Measurements on unstrained Pd (Fm-3m) find a resistivity of 10.8 μΩ cm (293 K). With DFT-r2SCAN, we obtain for fcc Pd (+2.25% (001) biaxial strain) an electrical resistivity at 300 K of 9.7 micro-ohm cm.
In the lab, SnNi3 (P63/mmc) shows a formation enthalpy of -93.8 kJ/mol, or -0.243 eV per atom. With DFT (LDA), we obtain for L12 SnNi3 (Pm-3m) a formation energy per atom of -0.22 eV per atom.
With DFT-PBEsol, we obtain for hexagonal TaVCO (P-6m2) a cell volume per atom of 11.5 A^3/atom.
When AlZr3 (Pm-3m) at ambient pressure is measured, the volume is 21.18 Å³/atom (diffraction). With EAM (force field), we obtain for cubic AlZr3 (Pm-3m) (P = 4 GPa) a cell volume per atom of 21.4 A^3/atom.
Experiment gives Rb2Se (Fm-3m) a volume of 42.97 Å³/atom (diffraction). With revTPSS, we obtain for cubic Rb2Se a cell volume per atom of 44.3 A^3/atom.
With DFT-r2SCAN, we obtain for rhombohedral MoWTaC2 (R3m) a c-axis resistivity scaling figure of merit (ρ_0λ) of 14.40 10⁻¹⁶ Ω m².
When CdPd (P4/mmm) is measured, the volume is 16.64 Å³/atom (diffraction). With SevenNet-l3i5 (machine-learned potential), we obtain for L10 CdPd a cell volume per atom of 17.6 A^3/atom.
Calculations on cubic AlAgPtRu (F-43m) with DFT-PBE yield a density of electronic states g(E) within roughly 0.2 eV on either side of the Fermi level of 0.914 states/eV per atom and a Fermi velocity averaged over the Fermi surface of 3.394 10⁵ m/s.